Simulation summary

formula & symmetry & theory & volume [Å³ per atom] & lab value \\
\hline
TaVAl & Imma & r2SCAN meta-GGA & 15.4 & - \\
promethium(III) chloride (PmCl$_3$) & #194 & r2SCAN+rVV10 & 32.4 & - \\
La$_2$Co$_3$RuAs$_4$ & #115 & r2SCAN meta-GGA & 17.0 & - \\
MgPtZn2 & Pnma & r2SCAN meta-GGA & 16.8 & - \\
Ba$_6$PoSe$_5$ & #12 & r2SCAN+rVV10 & 37.6 & - \\
RbAgYBr$_5$ & #15 & r2SCAN+rVV10 & 34.3 & - \\
Sr$_2$CrAmO$_6$ & #14 & r2SCAN+U & 13.2 & - \\
SrAu$_2$Br$_8$ & #97 & r2SCAN+rVV10 & 31.0 & - \\
YAgSeS & #35 & r2SCAN meta-GGA & 23.2 & - \\
Na$_3$Er$_2$BiTe$_6$ & #12 & r2SCAN+rVV10 & 31.1 & - \\
K$_2$FePt$_2$O$_6$ & #12 & r2SCAN+U & 14.0 & - \\
NiIr$_2$ & #139 & r2SCAN meta-GGA & 13.1 & - \\
Cu3MgScSe4 & P-43m & r2SCAN meta-GGA & 21.9 & - \\
Y$_4$RhPd$_2$ & #166 & r2SCAN meta-GGA & 23.6 & - \\
CaCo2PtSi2 & Imma & r2SCAN meta-GGA & 14.4 & - \\
Zr$_3$S$_4$ & #2 & r2SCAN meta-GGA & 19.9 & - \\
KNaOsCl$_6$ & #149 & r2SCAN+rVV10 & 27.8 & - \\
Ca$_2$Au$_3$Al$_2$ & #63 & r2SCAN meta-GGA & 21.3 & - \\
SrCuGa$_3$ & #107 & r2SCAN meta-GGA & 19.6 & - \\
Ag7SiF12 & R-3 & r2SCAN meta-GGA & 14.5 & - \\
Y$_3$Zn$_4$Ga$_4$ & #71 & r2SCAN meta-GGA & 18.8 & - \\
RbKUCl6 & P-31c & r2SCAN+U & 37.0 & - \\
ZrTaAlC & #164 & r2SCAN meta-GGA & 15.7 & - \\
silica (SiO$_2$) & #74 & r2SCAN meta-GGA & 19.9 & SiO2 (P3221): volume = 12.55 Å³/atom (diffraction) \\
HfV$_4$Mo$_5$ & #123 & r2SCAN meta-GGA & 15.1 & - \\
Ti$_6$WGa$_5$ & #12 & r2SCAN meta-GGA & 15.6 & - \\
LaMnCuGe$_2$ & #119 & r2SCAN meta-GGA & 18.9 & - \\
Hf6PtIn2 & P-62m & r2SCAN meta-GGA & 21.4 & - \\
Mg14NiAlO16 & P4/mmm & r2SCAN+U & 9.3 & - \\
La$_2$CuAu & #11 & r2SCAN meta-GGA & 26.5 & - \\
NbSeBr & R3m & r2SCAN meta-GGA & 24.4 & - \\
FrAlCl$_4$ & #62 & r2SCAN+rVV10 & 32.0 & - \\